| formula | symmetry | case | observed | theory | computed smallest valence-to-conduction band gap at the same k-point [eV] |
|---|---|---|---|---|---|
| GaBP$_{2}$ | R3m, No. 160 | +1% uniaxial strain along [0001], other dimensions held | - | DFT-PBE | 1.270 |
| MgIn$_{2}$HfO$_{6}$ (magnesium indium hafnium oxide) | P$\bar{3}$m1, No. 164 | +0.75% uniaxial strain along [11-20] | - | HSE06@PBE | 2.980 |
| rock-salt KBr | Fm-3m | - | optical gap 6.7 eV (lowest absorption peak) | GW (G0W0 from PBE) | 6.963 |
| GaAl$_{3}$N$_{4}$ (gallium aluminum nitride) | P$\bar{4}$3m, No. 215 | - | Al0.75Ga0.25N (alloy, wurtzite, P63mc): band gap 5.25 eV (film, 300 K, deep-UV photoluminescence) | DFT-r2SCAN | 4.007 |
| PbIn$_{2}$ZrO$_{6}$ (lead indium zirconium oxide) | R32, No. 155 | at 4.5 GPa | - | DFT-PBE | 2.107 |
| K$_{2}$SnAs$_{2}$ (potassium tin arsenide) | Ibam, No. 72 | - | - | PBEsol+D3(BJ) | 1.052 |
| Ba$_{2}$ZrTiO$_{6}$ (barium zirconium titanium oxide) | P4/mmm, No. 123 | +1% biaxial strain in the (001) plane | - | DFT-PBE | 2.301 |
| Ge$_{2}$Si | P3m1, No. 156 | - | - | DFT (LDA) | 0.289 |